Calculated properties

crystal & space group & case & functional & remark & result & observed \\
\hline
Al6P3As2Sb & C2 & (100)-oriented surface, 6.0 Å thick film & PBEsol & - & valence band maximum below the vacuum level 5.2 eV & - \\
Fe-Al compound FeAl & - & thin film exposing the (110) face, film thickness ~8 Å & LDA & - & work function Φ 4.6 eV & - \\
NbC (niobium carbide) & P63/mmc & (0001)-oriented surface, 8.9 Å thick film & RPBE & - & surface energy γ 1.5 J m⁻² & NbC (Fm-3m): mean surface energy = 2.35 J/m² \\
hexagonal WO3 & P6/mmm & - & PBEsol & - & bulk modulus B 186 GPa & WO3 (P21/c): bulk modulus = 27 GPa \\
PdNiSi2 (palladium nickel silicide) & P21 & (100)-oriented surface, 4.5 Å thick film & MACE-MPA-0 (machine-learned potential) & - & surface energy γ 0.9 J m⁻² & - \\
half-Heusler ScPdSb & - & - & r2SCAN & - & bulk modulus B 109 GPa & - \\
ordered In0.5Ga0.5N & Pmn21 & (100)-oriented surface, 6.8 Å thick film & PBE & - & valence band maximum below the vacuum level 5.5 eV & - \\
RbAlO2 (rubidium aluminum oxide) & Pna21 & (100)-oriented surface, 8.5 Å thick film & r2SCAN & doubtful: it includes the strain energy of another functional's geometry & surface energy γ 0.8 J m⁻² & - \\
HfO2 (hafnium oxide) & P42/nmc & - & PBE & - & calculated energy gap 4.7 eV & HfO2 (P21/c): band gap = 5.9 eV \\
GeSiN2O & Cm & (010)-oriented surface, 7.5 Å thick film & PBEsol & - & average nearest-neighbour interatomic distance 1.690 angstrom; slab thickness between the outermost nuclei 7.145 angstrom; minimum distance between any two atoms 1.624 angstrom & - \\
Ti3AlN4 (titanium aluminum nitride) & P-43m & neutral vacant nitrogen site, supercell of 32 atoms & r2SCAN & - & avg. 1NN radial relaxation around the defect (+ outward, − inward) 0.011 angstrom; maximum displacement of a host atom from its unrelaxed position 0.121 angstrom & - \\
SnPb2Si3Ge6 & P31m & (10-10)-oriented surface, 18.7 Å thick film & PBEsol & - & surface energy γ 0.6 J m⁻² & - \\
ordered MoSe1.25S0.75 & Cm & 2D form, 1-layer-thick film & r2SCAN+rVV10 & - & calculated energy gap 1.7 eV & - \\
TaGeSi & P3212 & (0001) surface, 6.7 Å film & PBEsol & - & work function Φ 4.3 eV & - \\
CdH2 & Fm-3m & (111) surface, 17.5 Å film & PBEsol & doubtful: it includes the strain energy of another functional's geometry & surface energy γ -0.7 J m⁻² & - \\
ordered Ta0.5Nb0.5N & Imm2 & substitutional zirconium on the tantalum site, 1/9 substitution & PBE & - & a-axis length 2.916 angstrom; unit-cell parameter b 2.918 angstrom; c 10.35 angstrom; mean distance between the dopant and its 6 nearest neighbours 2.280 angstrom; lattice volume change on a per-atom basis 0.631 % & - \\